Br₂ClInMg (space group P4/mmm) | HSE06 | calculated minimum vertical band gap: 3.562 eV | directional harmonic mean hole mass ⟨1/m_h*⟩⁻¹: 0.546 m_e
MgCd4Hg3S8 (space group P3m1) | PBEsol | calculated minimum vertical band gap: 0.352 eV
Li3Au3H4F2 (space group Cm) | LDA | calculated minimum vertical band gap: 0.828 eV
Ca₂Cd₃Se₄Te (space group Cm), +2.25% uniaxial deformation along [100], cell otherwise fixed | r2SCAN | calculated minimum vertical band gap: 1.584 eV
AgAlHg₂Te₄ (space group I4̄2m) | LDA (remark: doubtful: the gap is so narrow that the bands may be crossed or inverted) | calculated minimum vertical band gap: 0.101 eV
Ga₂Na₂O₂SSe (space group Pm), (001)-plane biaxial strain: +2%, cell clamped out of plane | HSE06 | calculated minimum vertical band gap: 3.517 eV
MgNb2O6 (space group C2/m) | HSE06 | calculated minimum vertical band gap: 5.628 eV; vs lab value: MgNb2O6 (Pbcn): optical gap 4.2 eV (single crystal, 15 K, optical absorption edge)
BaCaSr₂Te₄ (space group P2/m), (100) plane strained biaxially by -0.5% | HSE06 | calculated minimum vertical band gap: 2.349 eV
InLu₃S₆ (space group R3) | r2SCANh | calculated minimum vertical band gap: 3.155 eV
Mo₂S₂SeTe (space group Cm), (100) plane strained biaxially by +1% | HSE06+D3(BJ) | calculated minimum vertical band gap: 1.740 eV | total energy per atom referenced to zero strain: 3.023 meV atom⁻¹ | direction-averaged in-plane stress σ_ip (positive for tension): 2.559 GPa
Sc2AlInO6 (space group P21/c) | HSE06 | calculated minimum vertical band gap: 6.032 eV
rhombohedral InSe, uniaxial strain ∥ [11̄00]: -2% | DD-RSH-CAM | calculated minimum vertical band gap: 1.625 eV; vs lab value: unstrained InSe (rhombohedral, R3m): smallest direct gap 1.35 eV
Ca₄N₆NbTa (space group C2) | HSE06 | calculated minimum vertical band gap: 2.421 eV | directional harmonic mean hole mass ⟨1/m_h*⟩⁻¹: 1.008 m_e
Ag₃AsS₂Te₂ (space group C2) | HISS | calculated minimum vertical band gap: 1.384 eV
S₃Sn₂Sr (space group P3̄m1), same cell size and shape as CaSn₂S₃ | PBEsol | calculated minimum vertical band gap: 0.243 eV
BaCaTe₂ (space group P4/mmm), same cell size and shape as SrCaTe₂ | mTASK | calculated minimum vertical band gap: 2.823 eV
chalcopyrite AgAlS2 (space group I-42d), +2.4% biaxial strain in the (110) plane | DD-RSH-CAM | calculated minimum vertical band gap: 3.597 eV; vs lab value: unstrained AgAlS2 (I-42d): band gap 3.19 eV (single crystal, 300 K, thermoreflectance)
AlCl₅H₂ (space group P1) | HSE06+D3 | calculated minimum vertical band gap: 6.904 eV
PtS₄Sn (space group P3̄m1), uniaxial strain ∥ [11̄00]: +3% | SCAN0 | calculated minimum vertical band gap: 2.926 eV
CdY4Se7 (space group Cm) | revPBE0 | calculated minimum vertical band gap: 2.653 eV
CO₃Sr (space group R3m), (112̄0) plane strained biaxially by -2.25% | HSE06 | calculated minimum vertical band gap: 6.579 eV | total energy per atom referenced to zero strain: 5.476 meV atom⁻¹ | direction-averaged in-plane stress σ_ip (positive for tension): -2.708 GPa
Na2TlGaSe6 (space group Cm) | HISS | calculated minimum vertical band gap: 1.110 eV
In₃NP₂ (space group Imm2) | HSE06 | calculated minimum vertical band gap: 0.241 eV
Cs2Ac2SeS3 (space group Pm), +0.8% uniaxial strain along [100] | HSE06 | calculated minimum vertical band gap: 3.426 eV